Compound, Space group, Case, Functional, Remark, Result, measured
Ge₂C, #164, -, PBE, -, average volume per atom 17.7 A^3/atom, -
Ru₂PtNi, #10, P = 12 GPa, PET-OMAD-S (machine-learned potential), -, average volume per atom 12.6 A^3/atom, -
Ge₂ZrTiO₆, #123, -, PBEsol, doubtful, harmonic mean of the directional hole effective masses 1.575 m0, -
PbTi₂NbO₆, #123, -, r2SCAN, -, magnetic moment 0.28 μB/atom, -
Li₂O, #224, -, PBEsol, doubtful; without LO-TO splitting, top zone-centre optical mode 746 cm^-1, "Li2O (antifluorite, Fm-3m): highest zone-centre phonon 520 cm⁻¹ (powder, Raman spectroscopy)"
NaSn₃, #221, [001] axis strained uniaxially by +2.4%, PW91, doubtful, mean Fermi speed 6.926 10⁵ m/s, -
GeSi₂, #12, "uniaxial [100] strain of +3%, laterally clamped", PBE, -, computed direct band gap 0.299 eV, -
TiV₂RuO₆, #146, "biaxial ε∥ = +0.5%, (0001) plane", PBEsol, -, perpendicular strain ε⊥ along the (0001) normal -0.616 %, -